{"formula": "tungsten(IV) sulfide", "case": "free-standing 2D crystal, bilayer, 180° twist, S on top of S", "xc": "DFT-LDA", "calculated Eg (direct) [eV]": 2.006}
{"formula": "ordered InTe0.5Se0.5", "case": "free-standing 2D crystal, 2L, parallel, top-layer Se over bottom-layer Te", "xc": "PBE+D3(BJ)", "remark": "doubtful", "E_vac − E_VBM [eV]": 5.0}
{"formula": "KTlTeCl6", "sg": "R-3m, rhombohedral", "case": "superlattice, 2/2 stacking", "xc": "DFT-LDA", "atomic volume [A^3/atom]": 26}
{"formula": "MgSO", "sg": "R3m, rhombohedral", "xc": "DFT (PBE)", "remark": "doubtful: it includes the strain energy of another functional's geometry", "formation energy per atom [eV/atom]": -1.2}
{"formula": "germanium(II) selenide", "case": "free-standing 2D crystal", "xc": "r2SCAN meta-GGA", "remark": "doubtful", "electron affinity χ [eV]": 3.7}
{"formula": "MnCoSi", "sg": "P63/mmc, hexagonal", "xc": "PET-OMat-S (machine-learned potential)", "atomic volume [A^3/atom]": 11, "experiment": "MnCoSi (Pnma): volume = 12.27 Å³/atom (diffraction)"}
{"formula": "Zr2SO", "sg": "P-6m2, hexagonal", "xc": "r2SCAN meta-GGA", "calculated electronic band gap [eV]": 0.0}
{"formula": "InSn", "sg": "P3m1, trigonal", "case": "superlattice, 2/2 stacking", "xc": "r2SCAN meta-GGA", "calculated electronic band gap [eV]": 0.0, "experiment": "InSn (phase not stated): band gap = 0 eV (a metal, no gap)"}
{"formula": "SnBiSbTe4", "case": "free-standing 2D crystal, double layer, interlayer rotation 180°, Te over a subsurface Te site", "xc": "HSE06@PBE", "calculated Eg (direct) [eV]": 0.735}
{"formula": "BN", "case": "sheet, two layers, turned 180°, N over a hollow", "xc": "PBE+D2", "electron affinity χ [eV]": 1.9}
{"formula": "In2NaLiO2", "sg": "P4/mmm, tetragonal", "case": "superlattice, 1/1 stacking", "xc": "DFT (PBE)", "remark": "doubtful: the k-mesh, or the interpolation on it, may be too coarse", "DOS within ~0.4 eV of EF [states/eV per atom]": 0.211}
{"formula": "4H-zinc monosulfide", "xc": "DFT (PBEsol)", "calculated electronic band gap [eV]": 1.9, "experiment": "band gap = 3.85 eV (4H)"}
{"formula": "ordered GaTe0.5Se0.5", "case": "free-standing 2D crystal, 2L, parallel, top-layer Se over bottom-layer Te", "xc": "PBE+D3(BJ)", "unit cell dimension a [Å]": 3.929, "average nearest-neighbor distance ⟨dNN⟩ [Å]": 2.518, "vertical distance between the top and bottom atoms [Å]": 13.76, "spacing d between monolayer centers in the bilayer [Å]": 8.836}
{"formula": "CdMgO2", "sg": "P-4m2", "xc": "DFT (PBEsol)", "ρ_calc [g/cm3]": 5.053, "average nearest-neighbor distance ⟨dNN⟩ [Å]": 2.036, "unit cell dimension a [Å]": 3.378, "length of lattice vector c [Å]": 4.858, "mean bond length at the Mg site for 4-fold coordination [Å]": 1.987}
{"formula": "ordered In0.5Ga0.5S", "case": "free-standing 2D crystal", "xc": "LDA (VWN)", "calculated Eg (direct) [eV]": 1.951}
{"formula": "rhombohedral bismuth iron oxide", "sg": "R3c, rhombohedral", "xc": "AM05", "remark": "not the ground state", "atomic volume [A^3/atom]": 12, "experiment": "volume = 12.36 Å³/atom (296 K, diffraction)"}
{"formula": "Pd", "sg": "Fm-3m", "xc": "r²SCAN+rVV10", "free-carrier plasma energy averaged over all directions [eV]": 7.373, "direction-averaged resistivity scaling figure of merit (ρ0λ) [10⁻¹⁶ Ω m²]": 4.390, "experiment": "plasma energy = 6.5 eV (crystalline, Drude range up to 0.16 eV, damping 0.16 eV, optical)"}
{"formula": "MoVS4", "sg": "P-6m2, hexagonal", "xc": "rev-vdW-DF2", "atomic volume [A^3/atom]": 17}
{"formula": "cobaltous iodide", "case": "free-standing 2D crystal", "xc": "HSE06 hybrid DFT", "remark": "doubtful: this k-mesh is coarse for a metal", "vacuum work function [eV]": 5.4}
{"formula": "stannic sulfide", "case": "free-standing 2D crystal, bilayer, 0° twist, S over deeper-lying S", "xc": "PBE+D3(BJ)", "unit cell dimension a [Å]": 3.667, "average nearest-neighbor distance ⟨dNN⟩ [Å]": 2.584, "vertical distance between the top and bottom atoms [Å]": 8.790, "spacing d between monolayer centers in the bilayer [Å]": 5.825}
{"formula": "WSSe", "case": "sheet, two layers, parallel, S over W", "xc": "vdW-DF-cx", "remark": "doubtful", "E_vac − E_VBM [eV]": 4.5}
{"formula": "Sn2Pb2Se2TeS", "sg": "P4/mmm, tetragonal", "case": "superlattice, 2/2 stacking", "xc": "DFT (PBEsol)", "remark": "doubtful: it includes the strain energy of another functional's geometry", "formation energy per atom [eV/atom]": -0.4}
{"formula": "Fe2TeSeS2", "sg": "Pm, monoclinic", "case": "superlattice, 2/2 stacking", "xc": "DFT (PBEsol)", "atomic volume [A^3/atom]": 16}
{"formula": "GdC", "sg": "Fm-3m", "xc": "DFT (PBEsol)", "atomic volume [A^3/atom]": 16}